Formula & Space group & Case & Method & Calculated band gap [eV] & experiment \\
\hline
N₄NbO₄Ta₃ & #8 & +3% biaxial strain in the (001) plane & DFT-r2SCAN & 2.39 & - \\
α-tin & #227 & - & BLYP & 0.00 & band gap = 0 eV (at an unstated temperature) \\
cubic calcium titanate & #221 & +1% biaxial strain in the (001) plane & HSEsol & 3.23 & unstrained CaTiO3 (Pnma): band gap = 3.4 eV (ceramic, approximate) \\
Al₂As₂GaP & #156 & - & rSCAN & 1.72 & - \\
Ba₂CoMnO₆ & #123 & - & DFT-PBE & 0.00 & - \\
tetragonal potassium niobate & - & - & SCAN & 1.91 & - \\
CrFeB8 & C2/m & - & revPBE & 0.00 & - \\
MoNbS₄ & #187 & at 0.5 GPa & PBE+D3(BJ) & 0.00 & - \\
Al₂O₆PbZr & #121 & - & PBE0 & 3.75 & - \\
CdSe₄Zn₃ & #8 & at 12 GPa & DFT-PBE & 1.38 & CdSe4Zn3 (alloy, F-43m): band gap = 2.46 eV (film, 15 K, photoluminescence) \\
IrNiSi₂ & #99 & - & DFT-PBE & 0.00 & - \\
γ-silicon nitride & - & -1.2% biaxial strain in the (001) plane & DFT-PBEsol & 3.24 & unstrained Si3N4 (c (cubic), Fd-3m): band gap = 4.8 eV \\
GeHf₂O₈Zr & #115 & at 1.5 GPa & r2SCANh & 2.23 & - \\
Al₂GaN₄Sc & #111 & - & DFT-HSE06 & 4.35 & - \\
AlIn₃N₈Sc₂Y₂ & #3 & -1.5% uniaxial strain along [001] & B3LYP & 2.49 & - \\
AlGa₃In₂P₆ & #8 & - & DFT-PBE & 0.95 & - \\
B₆CoFe₂Ni₃ & #38 & -2.25% biaxial strain in the (010) plane, other dimensions held & revTPSS & 0.00 & - \\
Ba₂O₆SnTi & #38 & +1.6% uniaxial strain along [100] & DFT-HSE06 & 3.67 & - \\
Ga₃InS₂Se₂ & #156 & +3% biaxial strain in the (0001) plane & DFT (LDA) & 0.24 & - \\
wurtzite boron nitride & - & +1% biaxial strain in the (0001) plane & HSEsol & 6.51 & unstrained BN (hexagonal, P63/mmc): band gap = 5.96 eV (quasi-direct) \\
MgO₂Zn & #123 & -4.5% uniaxial strain along [100] & DFT-PBE & 1.51 & Mg0.5Zn0.5O (alloy): band gap = 4.5 eV (film) \\
scandium monotelluride (ScTe) & #225 & on the lattice of ScSe & LDA+SOC & 0.00 & - \\
BiNbO₆Pb₂ & #25 & - & DFT-PBE & 1.38 & - \\
Zr3SiO8 & Amm2 & - & DFT-HSE06 & 5.07 & - \\
B₄Fe₄SiZn & #65 & no spin & DFT-PBEsol & 0.00 & - \\
2H-tungsten diselenide & #194 & +1.2% biaxial strain in the (0001) plane & PBE0@PBE & 1.90 & unstrained WSe2 (P63/mmc): band gap = 1.2 eV (indirect) \\
RhCuAl4 & P4/mmm & at 9 GPa & DFT-PBE & 0.00 & - \\
NiS₄Ta₂ & - & atomically thin sheet & DFT-PBEsol & 0.00 & - \\
SSeZn₂ & #156 & +3% biaxial strain in the (0001) plane & HSE06@PBE & 2.31 & - \\
Cd₃In₂O₈Sn & #8 & - & DFT-HSE06 & 1.53 & - \\
monoclinic aluminum niobate & - & on the lattice of GaNbO4 & DFT-PBEsol & 3.56 & - \\
Ge₂Sc₂Te₅ & #160 & - & r2SCAN+rVV10 & 0.00 & - \\